Compound	Symmetry	System	Theory	Remark	Theoretical band-gap energy [eV]	measured
potassium lanthanum sulfide	#166	uniaxial [1-100] strain of -1.5%	DD-RSH-CAM+SOC	-	4.1	KLaS2 (R-3m): band gap 3.82 eV (doped, band edge in photoluminescence excitation)
spinel MgV2O4	#227	ε_biax = +3% in the (001) plane	r2SCAN+D3(BJ)-ATM	not the ground state	0.0	-
Mg4VPAs6	#8	-	hybrid DFT (HSE06)	-	0.6	-
Zn2GaAl3O8	#166	ε_biax = +2.4% in the (0001) plane	B3PW91	-	5.4	-